monoclinic GeSnO4 (space group P21/c)
functional: rigid-ion Morse (force field)
remark: without LO-TO splitting
top zone-centre optical mode: 915 1/cm

monoclinic VSnN2F2 (space group Pm)
functional: PET-OMat-S (machine-learned potential)
remark: without LO-TO splitting
top zone-centre optical mode: 768 1/cm

orthorhombic lithium metasilicate (space group Cmc21), -1.6% (100) biaxial strain
functional: LDA
remark: without LO-TO splitting
top zone-centre optical mode: 1042 1/cm

rhombohedral Hg3Mg2SeTe4 (space group R3m)
functional: PET-OMAD-S+D3(BJ) (machine-learned potential)
remark: without LO-TO splitting
top zone-centre optical mode: 302 1/cm

wurtzite gallium nitride (space group P63mc)
functional: PBE
remark: without LO-TO splitting
top zone-centre optical mode: 654 1/cm
experiment: highest zone-centre phonon = 692 cm⁻¹ (300 K, inelastic x-ray scattering)

ScIn2GaO6 (space group R3), -1.2% biaxial strain in the (0001) plane
functional: SevenNet-l3i5 (machine-learned potential)
remark: without LO-TO splitting
top zone-centre optical mode: 613 1/cm

tetragonal Sn2Mn5ScC2 (space group I4/mmm)
functional: MACE-MPA-0 (machine-learned potential)
remark: without LO-TO splitting
top zone-centre optical mode: 520 1/cm

CaCdF4 (space group P4/mmm), -0.8% biaxial strain in the (100) plane
functional: LDA
remark: doubtful; without LO-TO splitting
top zone-centre optical mode: 414 1/cm

zinc-blende gallium arsenide, +3% axial strain in the [110] direction
functional: SevenNet-0 (machine-learned potential)
remark: without LO-TO splitting
top zone-centre optical mode: 216 1/cm
experiment: unstrained GaAs (F-43m): highest zone-centre phonon = 268.2 cm⁻¹ (far-infrared ellipsometry)

trigonal Mo2SSe2Te (space group P3m1), +1% (0001) biaxial strain
functional: MACE-MPA-0+D3(BJ) (machine-learned potential)
remark: without LO-TO splitting
top zone-centre optical mode: 384 1/cm

beta-PbO2 (space group P42/mnm), -3% uniaxial strain along [001]
functional: PW91
remark: without LO-TO splitting
top zone-centre optical mode: 571 1/cm
experiment: unstrained PbO2 (P42/mnm): highest zone-centre phonon = 653 cm⁻¹ (Raman)

Mg2SiO4 (space group Fd-3m), +1.8% shear strain between [001] and [110]
functional: r2SCAN+D4
remark: without LO-TO splitting
top zone-centre optical mode: 840 1/cm
experiment: unstrained Mg2SiO4 (Fd-3m): highest zone-centre phonon = 834 cm⁻¹ (Raman)